Calculated properties

SiC (space group #8) / PET-OMat-S (machine-learned potential) / volume 10.7 Å³/atom [measured: SiC (R3m): volume = 10.36 Å³/atom (diffraction)]
VWN2 (space group #166), at 5 GPa / DFT (PBE) (remark: doubtful) / volume 9.4 Å³/atom
ZrSi2O6 (space group #21), -4.5% biaxial strain in the (100) plane / PET-OMAD-S (machine-learned potential) / volume 16.3 Å³/atom
ordered MoS1.5Se0.5 (space group #164) / GFN1-xTB (tight binding) (remark: doubtful: it relaxed to a cell whose proportions differ from the given one's by over 8%) / volume 18.5 Å³/atom
BaTe3 (space group #113), -1.2% uniaxial strain along [100] / PET-OMat-S (machine-learned potential) / volume 35.7 Å³/atom
Fe3CoB4 (space group #6), -1.5% biaxial strain in the (001) plane / PET-OMat-S (machine-learned potential) / volume 7.8 Å³/atom
AgCuS (space group Cmcm), -2.4% biaxial strain in the (010) plane / PET-OMAD-S+D3(BJ) (machine-learned potential) (remark: doubtful: it relaxed to a cell whose proportions differ from the given one's by over 8%) / volume 15.7 Å³/atom [measured: unstrained AgCuS (Cmcm): volume = 18.00 Å³/atom (diffraction)]
LaPt2B (space group P6222), +4.5% biaxial strain in the (0001) plane / PET-OMAD-S (machine-learned potential) / volume 17.7 Å³/atom [measured: unstrained LaPt2B (P6222): volume = 17.38 Å³/atom (diffraction)]
B2 HfRu (space group Pm-3m) / RPBE / volume 17.4 Å³/atom [measured: volume = 16.77 Å³/atom (diffraction)]
cubic CaF2, +2% biaxial strain in the (001) plane / r2SCAN meta-GGA / volume 13.9 Å³/atom [measured: unstrained CaF2 (Fm-3m): volume = 13.50 Å³/atom (100 K, diffraction)]
Cs2PtCl6 (space group #225), +1.5% uniaxial strain along [001] / DFT (PBE) / volume 33.2 Å³/atom [measured: unstrained Cs2PtCl6 (Fm-3m): volume = 29.41 Å³/atom (diffraction)]
TiMoN2 (space group #174), +2% uniaxial strain along [11-20] / r2SCAN meta-GGA / volume 10.6 Å³/atom
InGa3As2Sb2 (space group #6), -1% biaxial strain in the (001) plane / DFT (PBE) / volume 28.1 Å³/atom
ordered MgSe0.75S0.25 (space group #221) / DFT (PBEsol) / volume 19.5 Å³/atom
Sr2ScTaO6 (space group #123) / MACE-MPA-0 (machine-learned potential) / volume 13.7 Å³/atom
In6PNAs4 (space group #25) / DFT (PBEsol) / volume 25.2 Å³/atom
Ca2VTeO6 (space group C2/m) / SevenNet-l3i5 (machine-learned potential) / volume 12.8 Å³/atom
IrAl5 (space group #167) / DFT (PBEsol) / volume 14.9 Å³/atom
TiBi2AlO6 (space group #148), +1.2% biaxial strain in the (0001) plane / PET-OMat-S (machine-learned potential) / volume 12.1 Å³/atom
Li2TaNbO6 (space group R-3), +1.2% biaxial strain in the (0001) plane / MACE-MPA-0 (machine-learned potential) / volume 11.2 Å³/atom
NaLiB2O4 (space group I-4) / DFT (PBE) / volume 8.1 Å³/atom
MoCo2B4 (space group #71), -1% uniaxial strain along [001] / DFT (PBE) / volume 8.2 Å³/atom [measured: unstrained MoCo2B4 (Immm): volume = 8.34 Å³/atom (diffraction)]
PdNiSi2 (space group #31), -1.2% uniaxial strain along [010] / DFT (PBEsol) / volume 13.2 Å³/atom
HfTiV2O8 (space group #35), +2% biaxial strain in the (010) plane / r2SCAN meta-GGA / volume 11.0 Å³/atom
ThMn2 (space group #194), spins ferromagnetic / DFT (PBEsol) / volume 16.2 Å³/atom
rock-salt ZrN, +3% biaxial strain in the (001) plane / PET-OMAD-S (machine-learned potential) / volume 12.4 Å³/atom [measured: unstrained ZrN (Fm-3m): volume = 11.99 Å³/atom (diffraction)]
Ga3AlO6 (space group R32), R32 order with 38% unlike pairs / MACE-MPA-0 (machine-learned potential) / volume 9.6 Å³/atom
LiF2H (space group #166), -1% biaxial strain in the (0001) plane / revPBE+D3(BJ) / volume 8.7 Å³/atom
ZrTaSi2 (space group #47) / MACE-MPA-0 (machine-learned potential) / volume 16.8 Å³/atom
ordered Ge0.5Si2.5C (space group #25), -0.5% biaxial strain in the (001) plane / DFT (PBE) / volume 15.1 Å³/atom
WRu3O8 (space group #47), +1% biaxial strain in the (001) plane / DFT-LDA / volume 10.5 Å³/atom
Al2PAs (space group R3m) / DFT (PBE) / volume 22.2 Å³/atom